B1 potassium fluoride; r2SCAN+rVV10; formation energy from the elements -2.97 eV per atom [measured: formation enthalpy -2.94 eV/atom (298 K)]
NbCsB2O6 (space group Pmn2_1, No. 31); SCAN; mean atomic volume 14.6 Å^3/atom [measured: volume 14.58 Å³/atom (diffraction)]